DFT results

Task: estimate the PBEsol+D3(BJ) result for CsLiHgF6 (P312).
Answer: formation energy per atom -1.79 eV atom⁻¹

Q: What does MACE-MPA-0 (machine-learned potential) give for KTlLi$_{3}$I$_{5}$ (Cm, #8)?
A: The V/N is 36.0 A^3/atom.

Task: estimate the DFT-PBEsol result for Sr$_{4}$N$_{2}$HBr (R-3m, #166).
Answer: CBM effective mass 0.78 m0

Q: What does BEEF-vdW give for LiCdPS$_{4}$ (I-4, #82)?
A: The calculated smallest valence-to-conduction band gap at the same k-point is 3.184 eV.

Q: What does DFT-HSE06 give for WZ GaAs (applied [0001]–[11-20] shear of +2.25%) (remark: without LO-TO splitting)?
A: The top zone-centre optical mode is 269 cm⁻¹.
In experiments on GaAs (P63mc), the highest zone-centre phonon is 267 cm⁻¹ (nanostructure, Raman scattering at room temperature).

Q: What does DFT (LDA) give for MoTaO$_{4}$ (P-42$_{1}$m, #113) (remark: doubtful: it includes the strain energy of another functional's geometry)?
A: The formation energy per atom is -2.66 eV atom⁻¹.

Q: What does DFT (LDA) give for K2HgSnTe4 (I-42m) (on the lattice of Rb2HgSnTe4) (remark: without LO-TO splitting)?
A: The top zone-centre optical mode is 183 cm⁻¹.

Q: What does DFT-HSE06 give for monoclinic Cu2Ba2STeSe (Cm, No. 8)?
A: The lowest optical-branch frequency at the BZ center (negative for an imaginary mode) is 53.90 cm⁻¹.